Dy3NiAl3Ge2 [P-62m]; r2SCAN+rVV10; volume 18.9 Å³/atom
ZnGaO(PO4) [P2_1/c]; r2SCAN; volume 12.5 Å³/atom
NiAs-type beryllium selenide; r2SCAN+rVV10; volume 14.7 Å³/atom
CaYHf2N4 [P2/m]; r2SCAN; volume 12.8 Å³/atom
LiScIrP [F-43m]; r2SCAN; volume 14.0 Å³/atom
Ca5In6Al9 [R-3m]; r2SCAN; volume 22.2 Å³/atom
ZnSi3P2 [I-4m2]; r2SCAN; volume 19.4 Å³/atom
Ca4Sc3N5 [Immm]; r2SCAN; volume 16.7 Å³/atom
ZnGa6SiAs8 [F-43m]; r2SCAN; volume 22.5 Å³/atom
Nb3S2 [I4/mmm]; rev-vdW-DF2; volume 17.1 Å³/atom
Ti6Si2N [P-62m]; PBEsol; volume 13.6 Å³/atom
Sc5Zr4TiCo5Ni5As10 [R3m]; r2SCAN; volume 16.1 Å³/atom
SrPbCu4O4 [P2_1/c]; r2SCANh; volume 15.4 Å³/atom
Rb4Al2O5 [P21/c]; r2SCAN; volume 18.4 Å³/atom
Bi4Ta2O11 [P-1]; HSE06; volume 14.7 Å³/atom
Zn3InNS3 [R3m]; r2SCAN+rVV10; volume 18.2 Å³/atom
hafnium nitride [P6_3/mmc]; r2SCAN; volume 11.6 Å³/atom; vs expt.: HfN (Fm-3m): volume = 11.53 Å³/atom (diffraction)
potassium silanide [P2_1/m]; r2SCAN; volume 16.1 Å³/atom; vs expt.: KSiH3 (Pnma): volume = 16.26 Å³/atom (diffraction)
Na2Nd3Te2Se3 [R3m]; r2SCAN; volume 29.5 Å³/atom
GeSb2Te [P6_3mc]; r2SCAN+rVV10; volume 30.3 Å³/atom
PbHf3O8 [Pmmm]; HSE06; volume 12.9 Å³/atom
Mg3VS4 [R-3m]; r2SCAN+rVV10; volume 17.1 Å³/atom
lead metastannate [R3c]; r2SCAN+rVV10; volume 13.5 Å³/atom; vs expt.: PbSnO3 (Fd-3m): volume = 15.39 Å³/atom (diffraction)
RuSiSe [P2_1/c]; r2SCAN+rVV10; volume 16.3 Å³/atom